Calculated properties

formula, space group, measured, theory, remark, computed E_gap [eV]
Hf2SSe3, "P3m1, no. 156", "Hf2SSe3 (alloy, P-3m1): band gap 1.35 eV (300 K, optical absorption edge)", LDA, doubtful: the gap is so narrow that the bands may be crossed or inverted, 0.05